Computed values

r2SCAN meta-GGA run on cubic tin ditelluride (001) (Pa-3, no. 205), d_slab = 7.5 Å (remark: doubtful: it includes the strain energy of another functional's geometry) finished: surface energy σ = 0.06 J/m2
revTPSS run on hexagonal WAl5 (P6_322, no. 182), Ga_Al (site 2 of 3), 1-in-30 replacement finished: N(E) within ~0.4 eV of EF = 0.185 states/eV per atom
GGA-PBE run on fluorite-type barium chloride (111), d_slab = 12.8 Å finished: CBM depth below vacuum = 1.77 eV
MACE-MPA-0 (machine-learned potential) run on hexagonal Ba2H3NO6 (P-62m, no. 189) finished: formation enthalpy = -1.71 eV per atom
GLLB-SC run on MoO3-II (P21/m), sheet, 1 layer finished: hole effective mass mh* harmonically averaged over directions = 1.385 m₀
vdW-DF-cx run on B2 NiMn (110), d_slab = 10.3 Å finished: N(E) within ~0.2 eV of EF = 0.632 states/eV per atom, spin polarization ratio near the Fermi energy = -26.47 %, maximum site-projected spin moment = 3.736 μ_B
DFT-LDA run on tetragonal MnCuCdAl (110) (P4mm, no. 99), d_slab = 6.0 Å (remark: doubtful: it includes the strain energy of another functional's geometry) finished: surface energy σ = 1.59 J/m2
r2SCAN meta-GGA run on tetragonal KCdSb (100) (P4/nmm, no. 129), d_slab = 14.4 Å finished: surface energy σ = 0.36 J/m2
HSE06 hybrid DFT run on monoclinic Cs3LaLu2S6 (C2/m, no. 12) (remark: doubtful: it includes the strain energy of another functional's geometry) finished: enthalpy of mixing ΔH_mix from the R-3m end members CsLuS2 and CsLaS2 = 10.22 meV per atom
r2SCAN meta-GGA run on tetragonal cadmium diarsenide (I4_122, no. 98) finished: calculated largest energy gap near the Fermi level = 0.612 eV, calculated occupied-unoccupied gap = 0.612 eV [experiment: band gap = 1.0 eV (tetragonal)]
GGA-PBE run on hexagonal Li2AgP (0001) (P6_3/mmc, no. 194), d_slab = 11.5 Å finished: average nearest-neighbor distance = 2.522 Å, z_max − z_min of the slab's atomic positions = 10.01 Å, closest atom–atom distance = 2.493 Å
GGA-PBEsol run on Au3In (Pmmn), Sn substituting for In, 25% Sn finished: N(E) within ~0.4 eV of EF = 0.323 states/eV per atom
DFT-LDA run on tetragonal LaNiBN (P4/nmm, no. 129), Zn_Ni, 1-in-8 replacement finished: N(E) within ~0.4 eV of EF = 0.407 states/eV per atom
PBE+D3(BJ) run on monoclinic Ta2Mo2S5Te3 (Cm, no. 8), P_S (site 3 of 5), 1-in-10 replacement finished: cell parameter a = 26.10 Å, b-axis length = 3.304 Å, unit cell dimension c = 5.791 Å, mean distance between the dopant and its 3 nearest neighbours = 2.451 Å, ΔV_atom/V_atom = -0.964 %
GGA-PBEsol run on monoclinic MoAg (010) (P2_1/m, no. 11), d_slab = 6.1 Å finished: electron work function = 4.60 eV
PET-OMAD-S (machine-learned potential) run on trigonal PtSeTe (11-20) (P3m1, no. 156), d_slab = 5.9 Å finished: surface energy σ = 0.83 J/m2
r2SCAN+D3(BJ) run on zinc-blende boron antimonide finished: formation enthalpy = 0.31 eV per atom
GGA-PBE run on fluorite-type cobalt disilicide (110), d_slab = 3.8 Å finished: N(E) within ~0.2 eV of EF = 0.632 states/eV per atom
r2SCAN+D3(BJ) run on AsSbCl3I3 (P3) finished: cell parameter a = 7.456 Å, unit cell dimension c = 6.242 Å, volumetric mass density = 3.778 g/cc, average nearest-neighbor distance = 2.503 Å, average spacing between adjacent layers = 6.242 Å
GGA-PBEsol run on monoclinic Cd2ZnS3 (100) (C2, no. 5), d_slab = 12.0 Å finished: surface energy σ = 0.45 J/m2
PBEsol+D3 run on trigonal Se (P3221), neutral Se vacancy, 27-atom cell, from the pure elements (remark: doubtful) finished: formation enthalpy = 1.37 eV
r2SCAN+rVV10 run on monoclinic Sb2Se2Te (C2/m, no. 12) finished: volume per atom = 28.9 Å³/atom [experiment: Sb2Se2Te (R3m): volume = 28.79 Å³/atom (diffraction)]
GGA-PBE run on Ti4AlSi3 (Pm) finished: N(E) within ~0.4 eV of EF = 0.514 states/eV per atom
SevenNet-0+D3(BJ) (machine-learned potential) run on monoclinic ordered Hf0.75Ti0.25S2 (P2/m, no. 10) finished: formation enthalpy = -1.61 eV per atom